DFT results

Formula; Symmetry; System; Functional; Volume [Å³ per atom]; experiment
Ba2BiNbO6; R-3, no. 148; +1% isotropic strain within the (0001) plane; PET-OMat-S (machine-learned potential); 16.5; -
CdTe2Zn; P3m1, no. 156; -; DFT (r2SCAN); 31.9; -
Ir3Zn; Cmmm, no. 65; -; hybrid DFT (HSE06); 13.9; -
In3Ga2P2Sb3; R3m; -; DFT (LDA); 27.9; -
InLi2Pd; F-43m, no. 216; -; DFT (r2SCAN); 16.1; -
SrO2; Immm; -; DFT (LDA); 14.3; SrO2 (I4/mmm): volume 13.76 Å³/atom (diffraction)
HgMgTe2; Pmn21, no. 31; at 3 GPa; hybrid DFT (HSE06); 32.3; -
Ca3CdF8; Pm-3m, no. 221; -; BEEF-vdW; 14.3; -
C4Cs2KPt2Rb; Cm, no. 8; -3% isotropic strain within the (010) plane; PET-OMat-S (machine-learned potential); 27.1; -
Al4AsSb3; P3m1, no. 156; +1.5% [0001] uniaxial strain; DFT-PBEsol; 27.9; -
Pt2Zn2Ga; P-3m1; -; SevenNet-0 (machine-learned potential); 16.7; -
pyrite-type GeN2; -; at 20 GPa; SevenNet-l3i5 (machine-learned potential); 8.3; -